DFT results

PbCl2-type cadmium difluoride, with the lattice vectors of CaF2
functional: GLLB-SC
computed electronic band gap: 5.93 eV
lab value: unstrained CdF2 (Fm-3m): band gap = 8.0 eV (approximate)

Hf5TaVC3 [P3m1]
functional: r2SCAN+rVV10
DOS within ~0.2 eV of E_F: 0.390 states/eV per atom
spin polarisation in the vicinity of the Fermi level: 16.57 %
maximum site-projected spin moment: 2.066 Bohr magnetons

MgAuP [P6_3/mmc]
functional: MACE-MPA-0 (machine-learned potential)
cell volume per atom: 18.4 Å³ per atom

CNH6F [R3m]
functional: HSE06+D3
cell volume per atom: 8.2 Å³ per atom

Co2PdFe9 [P4/mmm]
functional: EAM (force field)
G_Hill: 73.11 GPa
Young's modulus E in the Hill approximation: 193.3 GPa
c11: 314.4 GPa
c12: 79.10 GPa
c13: 156.6 GPa
c33: 220.6 GPa

C2H6Se6 [P2_1/c]
functional: r2SCAN+D3(BJ)
d_min(C–first shell): 1.450 Å
distance from C to its farthest first-shell neighbor: 1.450 Å

Na4SeO5 [I4]
functional: GGA-PBEsol
c33: 71.00 GPa
c44: 36.87 GPa
ν_VRH: 0.229
polycrystalline P-wave velocity: 4.757 km/s
polycrystalline shear wave velocity: 2.820 km/s
Debye temperature Θ_D from the average sound velocity: 401.5 K

Ti6O [P-31m]
functional: PET-MAD-S 1.6 (machine-learned potential)
cell volume per atom: 15.4 Å³ per atom
lab value: volume = 15.43 Å³/atom (diffraction)

Ti2Co3Al [P4/mmm]
functional: vdW-DF-C09
DOS within ~0.2 eV of E_F: 0.880 states/eV per atom
spin polarisation in the vicinity of the Fermi level: 17.47 %
maximum site-projected spin moment: 0.742 Bohr magnetons

FePtCuNi2 [Pm], Pm chemical order, 43% hetero-pairs
functional: GGA-PBEsol
crystallographic density D_x: 11.97 g cm⁻³
mean nearest-neighbour distance: 2.480 Å
cell parameter a: 4.501 Å
b: 2.595 Å
c lattice constant: 10.37 Å
lattice angle β of the conventional cell: 98.41 °

C6H2Cl2O4 [P2_1/c], under biaxial strain of +2% in the (001) plane, other dimensions fixed
functional: rVV10
average electron effective mass: 3.60 m_0

TiPt8 [I4/mmm], -3% uniaxial strain along [110]
functional: PET-MAD-S 1.6 (machine-learned potential)
cell volume per atom: 15.1 Å³ per atom
lab value: unstrained TiPt8 (I4/mmm): volume = 14.96 Å³/atom (diffraction)

VCu3 [P4/mmm]
functional: MACE-MPA-0 (machine-learned potential)
enthalpy of formation: 0.07 eV atom⁻¹

aluminium antimonide [P6_3/mmc]
functional: GGA-PBEsol
DOS within ~0.2 eV of E_F: 0.371 states/eV per atom
Fermi velocity averaged over the Fermi surface: 8.209 10⁵ m/s
energy difference ΔE with respect to the Cm phase: -127.7 meV/atom

Ag4Ni4Bi [I4/mmm]
functional: HSE06 hybrid DFT
net magnetic moment μ: 0.45 μ_B/atom

Nb2VN3 [R32], uniaxially strained by +2.4% along [1-100], zero transverse strain
functional: GGA-PBEsol
DOS within ~0.2 eV of E_F: 0.150 states/eV per atom
strain energy: 9.703 meV/atom
uniaxial tensile stress (negative in compression): 13.14 GPa

Nb2Co3Cu [R-3m], -1% biaxial strain in the (10-10) plane
functional: r2SCAN meta-GGA
c lattice constant: 11.34 Å
crystallographic density D_x: 9.426 g cm⁻³
mean nearest-neighbour distance: 2.467 Å
d_min(Nb–first shell): 2.719 Å
distance from Nb to its farthest first-shell neighbor: 2.925 Å
strain component in the direction normal to (10-10): 0.792 %

Pb4SrTe5 [R-3m]
functional: PET-OMat-S (machine-learned potential)
cell volume per atom: 36.1 Å³ per atom

Pb2GeSe4 [P21/m]
functional: PET-OMAD-S (machine-learned potential)
enthalpy of formation: -0.37 eV atom⁻¹

Lu2NiIrAl4 [Amm2], under biaxial strain of +1.5% in the (010) plane
functional: r2SCAN meta-GGA
distance from Ni to its farthest first-shell neighbor: 3.010 Å
strain component in the direction normal to (010): -1.205 %

PbGeSi3 [C2/m]
functional: DFT-LDA
DOS within ~0.2 eV of E_F: 0.054 states/eV per atom

In2ZrC [P6_3/mmc]
functional: r2SCAN+SOC
cell volume per atom: 18.8 Å³ per atom

Ba2MgRhO6 [Fm-3m]
functional: SevenNet-l3i5 (machine-learned potential)
remark: not the ground state
softest optical mode frequency at q = 0 (negative if unstable): 110.5 cm^-1

MgAl10O16 [R3m], -1.6% [1-100] uniaxial strain
functional: PBE0
computed direct band gap: 7.505 eV

CsZnBiBr6 [P-31c]
functional: PET-MAD-S 1.6 (machine-learned potential)
softest optical mode frequency at q = 0 (negative if unstable): 17.41 cm^-1

disodium hexafluorotitanate [P-31m]
functional: PET-MAD-S 1.6 (machine-learned potential)
bulk modulus B_0: 50 GPa

Cr3CoAl4 [P4/mmm]
functional: r2SCAN meta-GGA
optical reflectivity at a wavelength of 589 nm: 47.36 %
real refractive index (589 nm): 3.334
optical extinction coefficient at a wavelength of 589 nm: 2.559
real refractive index (193 nm): 2.333
optical extinction coefficient at a wavelength of 193 nm: 2.084

NaLiRu2Se6 [C2]
functional: GGA-PBEsol
computed electronic band gap: 0.00 eV

Heusler NbCo2Sn
functional: r2SCAN meta-GGA
optical reflectivity at a wavelength of 589 nm: 57.73 %
real refractive index (589 nm): 6.169
real refractive index (193 nm): 1.921
optical extinction coefficient at a wavelength of 193 nm: 2.281

Pd5PbAs [P4/mmm], -1.6% biaxial strain in the (001) plane
functional: PET-MAD-S 1.6 (machine-learned potential)
strain energy: 5.389 meV/atom
average in-plane stress (tensile positive): -3.341 GPa

TiTaWCo [F-43m]
functional: MACE-MPA-0 (machine-learned potential)
enthalpy of formation: -0.13 eV atom⁻¹

TaW2Pt [Fm-3m]
functional: HSE06 hybrid DFT
computed electronic band gap: 0.00 eV